Calculated properties

crystal & space group & system & functional & calculated electronic band gap [eV] & expt. \\
\hline
Ir$_3$Ru$_3$MoTa & P$\bar{6}$m2 & - & PBEsol & 0.00 & - \\
Ta$_2$ZrMoSi$_2$ & Fmm2 & - & HSE06 & 0.00 & - \\
Ni2CoIn3 & Cmmm & - & r²SCAN+rVV10 & 0.00 & - \\
ZrY$_2$N$_3$ & P$\bar{3}$m1 & pressure: 16 GPa & PBEsol+SOC & 0.00 & - \\
Ga$_5$InN$_6$ & P31m & - & LDA & 1.56 & - \\
Fr2AsCl5 & I4mm & +1.5% biaxial strain in the (001) plane, other dimensions held & Hartree-Fock & 10.17 & - \\
Hg$_4$ZnMgSe$_4$Te$_2$ & Cm & - & PBEsol & 0.00 & - \\
ordered Al$_{0.25}$Ga$_{0.75}$N & P$\bar{4}$3m & - & DD-RSH-CAM & 4.09 & Al0.25Ga0.75N (alloy): optical gap = 4.2 eV (film, nanostructure, 10 K, approximate absorption edge, waveguide layer in GaN quantum dot heterostructure, photoluminescence excitation) \\
W$_2$Zr$_3$ & I4/mmm & fixed Ta$_3$W$_2$ cell & HSE06 & 0.00 & - \\
Y2Ag2ZnHgGa4 & C222 & - & HISS & 0.00 & - \\
Te$_4$AsP$_3$Se$_2$ & Cm & - & HSE06+D3(BJ) & 0.53 & - \\
Zn$_2$Cd$_2$CaSe$_5$ & R3m & - & HSE06 & 1.73 & - \\
mohite (dicopper tin trisulfide) & - & pressure: 6 GPa & LDA & 0.00 & - \\
ordered InP$_{0.4}$As$_{0.6}$ & I$\bar{4}$m2 & - & N12-SX & 0.86 & InP0.4As0.6 (alloy, F-43m): band gap = 0.79 eV (film, 77 K, photoluminescence) \\
In$_2$Rh & Cmc2$_1$ & under uniaxial strain of +1.5% in the [001] direction & HSE06 & 0.00 & - \\
Pd4PtAg4 & I4/mmm & +2% uniaxial strain along [001] & HSE06 & 0.00 & - \\